Calculated properties

1. tetragonal CdTl3Bi in I4mm: PBEsol, quasi-harmonic to first order orientationally averaged linear TEC α at room temperature (GGA-PBEsol) 28.5 ppm/°C, PBEsol Grüneisen parameter γ at room temperature 2.13, PBEsol thermal pressure coefficient at room temperature 3.15 MPa/K
2. CaHI in P4/nmm: r2SCAN, averaged at 300 K average effective mass of holes 0.73 mₑ
3. orthorhombic LiTlCdO3 in Imm2: r2SCAN, of the electrons alone optical index n 2.431, birefringence δ 0.147
4. LuPt2Ga2 in I4/mmm, pH: 7: a Pourbaix diagram (r2SCAN, with tabulated energies of ions and oxides) Pourbaix decomposition energy at pH 7 and 1.23 V 3.48 eV atom⁻¹, mole fraction of constituent elements other than O and H leached or evolved as gas at 1.23 V, pH 7 0.0 %, volume of O-bearing solid corrosion products normalized to the volume of material consumed (pH 7, 1.23 V) 1.7
5. tetragonal Tm2Hg4CdZn in P4/mmm: a learned potential, at 300 K with vibrations, on a structure that the potential relaxed and DFT didn't mean atomic volume at room temperature from a machine-learned force field with lattice vibrations 21.41 Å³/atom
6. hexagonal Mg2TiB6 in P6/mmm: DFT (r2SCAN) ρ_ph(300 K) along the best-conducting direction (r2SCAN) 8.34 μΩ·cm, r2SCAN electrical resistivity anisotropy ratio (max/min) 1.69, r2SCAN electron-phonon resistivity at 77 K in the Ziman approximation 0.17 μΩ·cm, phonon-limited TCR at room temperature 0.615 % per K, τ_Drude (300 K, r2SCAN) 19.9 fs, r2SCAN plasma frequency 5.04 eV
7. rhombohedral CdZrO3 in R-3: r2SCAN+rVV10 volume 13 Å³/atom
8. monoclinic RbNa2B3O6 in C2/c: DFT (r2SCAN) high-frequency relative permittivity 2.32, frequency of the lowest-lying optical mode 42 cm⁻¹, highest phonon frequency at Γ with the non-analytical term correction 1560 cm⁻¹, inverse effective dielectric constant (1/ε_∞ − 1/ε_0) 0.311
9. cubic Ba3TlH in Pm-3m: DFT (r2SCAN) volumetric mass density 5.79 g/cm3, energy above the lowest-energy combination of other phases 85 meV/atom, cohesive energy of the solid 2.46 eV atom⁻¹, DOS at the Fermi level 0.37 per eV per atom
10. Mg3Ga in Pm-3m: DFT (r2SCAN) formation enthalpy -0.1 eV atom⁻¹
11. HoScB4 in Immm: DFT (r2SCAN) ρ_ph(300 K) along the best-conducting direction (r2SCAN) 11.95 μΩ·cm, r2SCAN electrical resistivity anisotropy ratio (max/min) 1.15, r2SCAN electron-phonon resistivity at 77 K in the Ziman approximation 0.75 μΩ·cm, phonon-limited TCR at room temperature 0.502 % per K, τ_Drude (300 K, r2SCAN) 14.0 fs, r2SCAN plasma frequency 5.28 eV
12. monoclinic TaNbO2I4 in Cm: r2SCAN+rVV10 volumetric mass density 6.27 g/cm3, energy above the lowest-energy combination of other phases 32 meV/atom, cohesive energy of the solid 4.80 eV atom⁻¹